B(C) in zinc-blende SnC in F-43m, #216 (1 in 16) was studied in PBEsol, where its lattice constant a equals 5.047 Å, its average bond length at the dopant site (4 nearest neighbors) equals 2.204 Å and its lattice volume change on a per-atom basis equals 0.836 %. a (010)-oriented orthorhombic In3P2Sb surface in Imm2, #44 (12.9 Å film) was studied in CHGNet 0.3.0 (machine-learned potential), where its surface energy per unit area equals 0.21 J m-2. Li2AlGaO4 in C2221 was studied in PBE, where its electron effective mass m* equals 0.45 m_0. monoclinic In4GaBP3As3 in Cm, #8 was studied in LDA (remark: doubtful: the gap is so narrow that the bands may be inverted), where its electron effective mass m* equals 0.04 m_0. a (010)-oriented monoclinic W3Ge2Si4 surface in C2/m, #12 (4.6 Å film) was studied in PET-MAD-S 1.6 (machine-learned potential), where its surface energy per unit area equals 1.96 J m-2. Within SCAN, trigonal GeSi4C in P3m1, #156 is found to have a density of states within about 0.4 eV of the Fermi energy of 0.078 states/eV per atom. Within LDA, neutral Vac(Se) in triclinic Pb4S2SeTe in P-1, #2 (32-atom cell, from the pure elements) (remark: doubtful) is found to have a formation energy of 2.18 eV. Within LDA, the (010) surface of In3PAs2 in Imm2 (19.0 Å film) is found to have a computed band gap of 0.50 eV. Measurements on bulk In3PAs2 (alloy, F-43m) find a band gap of 0.7 eV (0 K, transmission edge and photoluminescence).